DFT results

Within PBEsol, AuCrO2 (R-3m) is found to have a maximum magnetic moment on an individual atom of 2.24 Bohr magnetons, a μ_0M_s of 0.00 T and a ferromagnetic stabilization energy relative to the lowest competing magnetic order of -52 meV per magnetic atom.
As measured, Tl2Hg3Se4 (C2/c) has an optical gap of 1.57 eV (at an unstated temperature). Tl2Hg3Se4 (Pbcn) was studied in HSE06, where its calculated minimum direct band gap equals 1.57 eV.
orthorhombic Na2Fe3As4 (Ibam) was studied in r2SCAN (remark: the magnetic order is undecided), where its net magnetization equals 0.38 μ_B/atom.
cubic U3Fe3Sb4 (I-43d) was studied in PBE, where its volume equals 20.3 Å³/atom.
Experiment gives ZrSi (B27, Pnma) a band gap of 0 eV (metallic, no gap). Within PBEsol, beta-ZrSi (compare: elements) is found to have a PBEsol band gap of 0.00 eV.
NbMoSi2N5 (R3m) was studied in r2SCAN, where its calculated band gap equals 0.00 eV.
monoclinic BaCuGa3N4 (Cm) was studied in DD-r²SCANH with spin-orbit coupling, where its DD-r²SCANH direct–fundamental gap difference Eg,dir − Eg equals 0.04 eV.
As measured, ZnF2 (P42/mnm) has a bulk modulus of 105.2 GPa (adiabatic). Within r2SCAN, pyrite-type ZnF2 is found to have an incompressibility of 132 GPa.
Within r2SCAN, monoclinic VO2 (P2_1/c) (species: O2, start: crystal) is found to have a first-step weight loss due to O2 release of 2.9 %.
Within r2SCAN, rhombohedral RbAuF2 (R-3m) is found to have a volume of 25.9 Å³/atom.
Within r2SCAN, triclinic TlSbS2 (P-1) is found to have a shear modulus of 11 GPa and a Young's modulus of 28 GPa.
Within r²SCAN+D4, monoclinic (Se5S3)(Br2)2 (Cm) is found to have a volume of 32.4 Å³/atom.
Within PBE, trigonal Nd2O2Se (P-3m1) is found to have a density of 6.70 g cm⁻³ and a decomposition energy ΔEd (compound minus competing phases) of -102 meV per atom.
triclinic Mg(OH)2·H2O (P1) was studied in r²SCAN+rVV10, where its volume equals 8.1 Å³/atom.
orthorhombic HfI2Cl (Amm2) was studied in HSE06, where its net magnetization equals 0.00 μ_B/atom.
Within r²SCAN+rVV10, tetragonal BiUTe (P4/nmm) is found to have a volume of 30.6 Å³/atom.